[HSE06+D3] La3Ga5O12 (lanthanum gallium garnet) (Ia-3d, cubic): calculated band-gap energy = 4.92 eV
[HSE06] InAsTe3 (P21/m): calculated band-gap energy = 0.23 eV
[r2SCAN] Y3AgAl3 (C2/m): calculated band-gap energy = 0.00 eV
[HSE06] Na2ZnSiO4 (sodium zinc orthosilicate) (Pc, monoclinic): calculated band-gap energy = 5.06 eV
[HSE06] CaLaCoNbO6 (Pc): calculated band-gap energy = 3.78 eV
[DD-r²SCANH with spin-orbit coupling] InNb3O9 (P21): calculated band-gap energy = 4.76 eV
[DD-RSH-CAM with spin-orbit coupling] CaHgO2 (R-3m, rhombohedral): calculated band-gap energy = 5.09 eV
[HSE06] calcio-olivine (C2S): calculated band-gap energy = 5.93 eV
[G0W0 with spin-orbit coupling] CuAu-type In0.5Ga0.5As: calculated band-gap energy = 0.60 eV; vs expt.: In0.5Ga0.5As (alloy, F-43m): band gap = 0.81 eV
[HSE06] Rb2CN2 (C2/m): calculated band-gap energy = 4.23 eV
[HSE06] BaO8P2Sr2 (R-3m, rhombohedral): calculated band-gap energy = 7.37 eV
[HSE06] Ga2Te5 (digallium pentatelluride) (C2/m, monoclinic): calculated band-gap energy = 0.81 eV; vs expt.: Ga2Te5 (I4/m): smallest direct gap = 1.36 eV (film, optical absorption corrected for scattering)
[DD-RSH-CAM with spin-orbit coupling] RbC3O3 (dirubidium rhodizonate) (C2/m, monoclinic): calculated band-gap energy = 2.31 eV
[r2SCAN] AlSi2Zr2 (Immm, orthorhombic): calculated band-gap energy = 0.00 eV
[GW (G₀W₀@r²SCAN)] wurtzite boron monophosphide: calculated band-gap energy = 1.91 eV; vs expt.: BP (F-43m): band gap = 2.0 eV (300 K)
[HSE06] AlCdSbSe (R3m, rhombohedral): calculated band-gap energy = 1.24 eV
[r2SCAN] CaRuO3 (Pnma): calculated band-gap energy = 0.00 eV; vs expt.: band gap = 0 eV (a metal, no gap)
[G0W0 with spin-orbit coupling] Ca5In2Sb6 (Pbam, orthorhombic): calculated band-gap energy = 0.73 eV; vs expt.: optical gap = 0.64 eV (Ca5Ga2As6 type, optical absorption)
[r2SCAN] AlCuFe (P4/nmm, tetragonal): calculated band-gap energy = 0.00 eV
[an optimally tuned hybrid with spin-orbit coupling] delafossite CuAlO2 (R-3m): calculated band-gap energy = 4.00 eV
[HSE06] Ba2ClF7Zn2 (P2_1/m, monoclinic): calculated band-gap energy = 6.36 eV
[HSE06] AlCu2S3 (Cc, monoclinic): calculated band-gap energy = 0.00 eV
[HSE06] ordered Mg0.5Hg0.25Cd0.25S (I-42m, tetragonal): calculated band-gap energy = 2.63 eV
[r²SCAN+rVV10] CdI2-type germanium(II) iodide (P-3m1, trigonal): calculated band-gap energy = 2.19 eV; vs expt.: band gap = 2.59 eV (optical measurement)